Simulation summary

Pb4GeSe3Te2 in R-3m was studied in mBEEF (remark: doubtful: it includes the strain energy of another functional's geometry), where its ΔE_f equals -0.4 eV atom⁻¹.
HfPt2S2Se4 in P3m1 (-0.8% isotropic strain within the (0001) plane) was studied in HSE06+D3, where its mean atomic volume equals 22 Å3/atom.
Within r2SCAN+D4, AgSe2O5 in C2/c is found to have a calculated E_g of 0.0 eV.
Within PET-OMat-S (machine-learned potential), Nb4Sn3 in I4/mmm is found to have a ΔE_f of -0.1 eV atom⁻¹.
Within SevenNet-0 (machine-learned potential), GeSi7C2 in R3m (-1% isotropic strain within the (11-20) plane) is found to have a mean atomic volume of 16 Å3/atom.
Within PBEsol, PtGe (platinum monogermanide) in P63/mmc is found to have a Debye temperature (elastic) of 250.1 K. As measured, PtGe (orthorhombic MnP-type, Pnma) has a Debye temperature of 274 K (ceramic, calorimetric, low-temperature specific heat fit below 6 K).
Within AM05, Ni5GaP in P4/mmm is found to have a density of states N(E) averaged over approximately E_F ± 0.2 eV of 0.191 states/eV per atom.
MgZrRhIn in F-43m was studied in PBEsol, where its ΔE_f equals -0.5 eV atom⁻¹.
GaAlBP3 in Cm was studied in LDA, where its m_h* (harmonic average over directions) equals 0.285 m₀.
H2TeAsF5 in P21 was studied in r2SCAN+D3(BJ) (remark: doubtful: the cells may differ in a second way, such as a distortion that only some of them made, so their differences needn't come from the stated change), where its mean atomic volume equals 16 Å3/atom.
Within r2SCAN+rVV10, Cd2HgSe3 in I4/mmm is found to have a calculated E_g of 0.0 eV.
Within r2SCAN, TaNbN2 in Cm (at 3 GPa) is found to have a mean atomic volume of 13 Å3/atom.
Co2AlSi2 in P-3m1 was studied in MS-B86bl, where its density of states N(E) averaged over approximately E_F ± 0.2 eV equals 0.290 states/eV per atom.
Within N12, SrMgAg2Au3 in C2 (on the lattice of CaMgAg2Au3) is found to have a density of states N(E) averaged over approximately E_F ± 0.2 eV of 0.341 states/eV per atom.
Within vdW-DF2, CsRb2RhO4 in I-4m2 is found to have a mean atomic volume of 22 Å3/atom.
Within r2SCAN+D3(BJ), Mo2VS4Se2 in P3m1 is found to have a maximum atom-resolved spin moment of 1.069 μB.